Calculated properties

formula & space group & theory & average volume per atom [Å³ per atom] & lab value \\
\hline
KSrBi & P6$_{3}$/mmc & DFT (r2SCAN) & 37.1 & - \\
Ruddlesden-Popper Rb$_{3}$Cd$_{2}$Cl$_{7}$ & - & r²SCAN+rVV10 & 29.3 & - \\
Lu$_{7}$Te & Cmcm & r²SCAN+rVV10 & 27.6 & volume 28.38 Å³/atom (diffraction) \\
BeICl & Cmmm & rev-vdW-DF2 & 27.5 & - \\